| formula | symmetry | method | result | experiment |
|---|---|---|---|---|
| calcium monoaluminate | P2₁/m | DFT (r2SCAN) | electronic contribution to the dielectric constant from r2SCAN 3.00 | - |
| Ba₃Ta₂O₈ | R3̄m | DFT (r2SCAN) | self-trapping energy of the electron polaron 0.85 eV; self-trapped electron level depth 2.76 eV; depth of the small electron polaron state localised on tantalum 2.76 eV | - |
| Pd(100)\|MgO\|NiO\|MgO at −0.5% strain | - | VASP (PBE+U) | E_vac − EF 3.39 eV; energy of ordering (ΔE_order) 80.0 meV; work of separation 0.669 J m⁻² | - |
| Ir/AlP stack on (110) silicon (AlP thickness: 3 atomic layers) | - | Our DFT code (LDA) | n-type SBH 0.940 eV; base-10 logarithm of the density of mid-gap states 13.12 per eV and cm²; work of separation 2.44 J m⁻² | - |
| AlP with its anion plane in contact with +1% strained silicon | - | DFT-PBEsol | magnitude of the barrier strain 0.335 % | - |
| H–Ge₂Si₂–Br slab under 1.5% compressive strain with hole doping of 2.0×10¹³ cm⁻² | - | VASP (PBE, rigid bands) | bandgap Stark shift 103 meV | - |
| cadmium(II) chloride | R3̄m | HSE06+D3 | V/N 24.4 A^3/atom | volume = 24.94 Å³/atom (diffraction) |
| Ni₉Bi₃As₈ | R3̄m | DFT (r2SCAN) | theoretical band gap Eg 0.00 eV | - |
| Li2CuO2 | Immm | DFT (r2SCAN) | ρ 3.73 g cm⁻³ | density = 3.68 g/cm³ (single crystal, X-ray diffraction) |
| GaTeI | Pnnm | r²SCAN+rVV10 | ρ 5.18 g cm⁻³; formation energy ΔEcp relative to the most competing phases -29 meV per atom; E_coh per atom 2.81 eV atom⁻¹ | GaTeI (phase not stated): density = 4.75 g/cm³ |
| CsAu4Sn2 | Fmm2 | DFT (r2SCAN) | ρ 10.10 g cm⁻³; E_coh per atom 3.16 eV atom⁻¹; density of states at the Fermi level 0.379 per eV per atom | - |
| Ni Σ5(100) twist with two B | - | Our DFT code (PBE) | work of separation 4.17 J m⁻²; solute segregation energy -1.51 eV per solute; grain-boundary embrittlement energy E_emb -0.715 eV per solute | - |